First-principles data

1. HoYCu2O4 [P-3m1]: HSE06 (remark: 4f levels left out) calculated E_g 4.0 eV
2. Gd2MgCrO6 [P-1]: HSE06 calculated E_g 2.5 eV
3. TiRuPtCu [Pmmm]: r2SCAN calculated E_g 0.0 eV
4. BiPdSbO6 [P312]: HSE06 calculated E_g 1.9 eV
5. Ni9Zn2Sn [P4/mmm]: HSE06 calculated E_g 0.0 eV
6. Sr2Ag4BiSb3 [P-4m2]: HSE06 calculated E_g 0.0 eV
7. MgScZrS4 [Imma]: HSE06 calculated E_g 0.0 eV
8. GaAl3O6 [P-1]: GW (G₀W₀@r2SCAN) calculated E_g 7.0 eV [experiment: GaAl3O6 (alloy, R-3c): band gap = 7.88 eV (film, XPS energy-loss onset)]